Within r2SCAN+D3(BJ), C2HgN2S2 [P21/c] (on the lattice of C2HgN2Se2) (remark: without LO-TO splitting) is found to have a top optical phonon of 2190 cm⁻¹. Experiment gives unstrained C2HgN2S2 (C2/m) a highest zone-centre phonon of 2112 cm⁻¹ (Raman spectroscopy).
Within PET-OMAD-S (machine-learned potential), BaCa3Zn4Ge4 [C2/m, No. 12] (uniaxial strain ε = -1.6% along [001]) (remark: without LO-TO splitting) is found to have a top optical phonon of 243 cm⁻¹.
LaScGa2 [P4/mmm, No. 123] (uniaxial strain ε = +1% along [001]) was studied in DFT (r2SCAN) (remark: without LO-TO splitting), where its top optical phonon equals 200 cm⁻¹.
Within hybrid DFT (HSE06), Au3Ga2 [P-3m1] (remark: without LO-TO splitting) is found to have a top optical phonon of 170 cm⁻¹.
Ca2AlSbO6 [C2/m] was studied in DFT (PBEsol) (remark: without LO-TO splitting), where its top optical phonon equals 773 cm⁻¹.
SnPb2CGe2 [I-4m2] (+5.4% shear strain between [001] and [110]) was studied in DFT (PBEsol) (remark: without LO-TO splitting), where its top optical phonon equals 408 cm⁻¹.
Hg2Be3S3Te2 [R3m, No. 160] was studied in DFT (r2SCAN) (remark: without LO-TO splitting), where its top optical phonon equals 621 cm⁻¹.
K2PbHfTe4 [P2/m] (at 1 GPa) was studied in hybrid DFT (HSE06) (remark: without LO-TO splitting), where its top optical phonon equals 156 cm⁻¹.
Within DFT (r2SCAN), CaRh2AlSi [I4mm, No. 107] (pressure: 5 GPa) (remark: without LO-TO splitting) is found to have a top optical phonon of 405 cm⁻¹.
Within DFT (r2SCAN), Fe2CoNiPd4P4 [I-42m, No. 121] ([100], [001] shear strain component = +2.25%) (remark: without LO-TO splitting) is found to have a top optical phonon of 456 cm⁻¹.
BBr3 [P6_3/m, No. 176] (pressure: 3 GPa) was studied in PET-OMAD-S+D3(BJ) (machine-learned potential) (remark: without LO-TO splitting), where its top optical phonon equals 804 cm⁻¹.
Within DFT (r2SCAN), cubic ZnS ([110], [001] shear strain component = +6.75%) (remark: without LO-TO splitting) is found to have a top optical phonon of 280 cm⁻¹. In the lab, unstrained ZnS (F-43m) shows a highest zone-centre phonon of 277 cm⁻¹ (Raman scattering at room temperature).
Within DFT-LDA, SrHe2TiF6 [Fm-3m] (remark: without LO-TO splitting) is found to have a top optical phonon of 659 cm⁻¹.
Within SOGGA11, Sc2RuNi [Fm-3m, No. 225] (remark: without LO-TO splitting) is found to have a top optical phonon of 256 cm⁻¹.
Within DFT (PBEsol), CdHg3ZnTe5 [Imm2] (at 2 GPa) (remark: without LO-TO splitting) is found to have a top optical phonon of 181 cm⁻¹.
Cs2Li3I5 [C2/m, No. 12] was studied in DFT (r2SCAN) (remark: without LO-TO splitting), where its top optical phonon equals 301 cm⁻¹.
Within optPBE-vdW, VNO2F6 [Cmmm, No. 65] (remark: without LO-TO splitting) is found to have a top optical phonon of 2415 cm⁻¹.
Within DFT (PBEsol), Hg5Se4Te [R3m, No. 160] (uniaxial strain ε = -1.2% along [0001]) (remark: without LO-TO splitting) is found to have a top optical phonon of 175 cm⁻¹.
MgZnO2 [P4/mmm, No. 123] (uniaxial strain ε = +3% along [110]) was studied in DFT (PBEsol) (remark: without LO-TO splitting), where its top optical phonon equals 510 cm⁻¹.
Y2CoRu3P4 [C222] (-1% biaxial strain in the (001) plane) was studied in DFT (r2SCAN) (remark: without LO-TO splitting), where its top optical phonon equals 432 cm⁻¹.
Within DFT (PBEsol), Zr7Cr [Cmmm, No. 65] (at the lattice parameters of Ta7Cr) (remark: without LO-TO splitting) is found to have a top optical phonon of 244 cm⁻¹.
Within DFT (PBEsol), Ca4Mg2BiAsSb2 [Pm, No. 6] (remark: without LO-TO splitting) is found to have a top optical phonon of 293 cm⁻¹.
Ga5AlN2P4 [P3m1, No. 156] (-1.6% equibiaxial strain in (11-20)) was studied in PET-OMat-S+D3(BJ) (machine-learned potential) (remark: without LO-TO splitting), where its top optical phonon equals 624 cm⁻¹.
Within rigid-ion Morse (force field), alpha-PbO2-type GeO2 [Pbcn, No. 60] ([001], [010] shear strain component = +1.8%) (remark: without LO-TO splitting) is found to have a top optical phonon of 939 cm⁻¹. In the lab, unstrained GeO2 (rutile, P42/mnm) shows a highest zone-centre phonon of 870 cm⁻¹ (B2g Raman).